crystal  system  functional  calculated smallest valence-to-conduction band gap at the same k-point [eV]  experimental value
w-boron nitride  ε_biax = +3% in the (0001) plane  PBE  7.714  BN (hexagonal (h-BN), P63/mmc): smallest direct gap 6.4 eV (film, 300 K, photocurrent spectroscopy)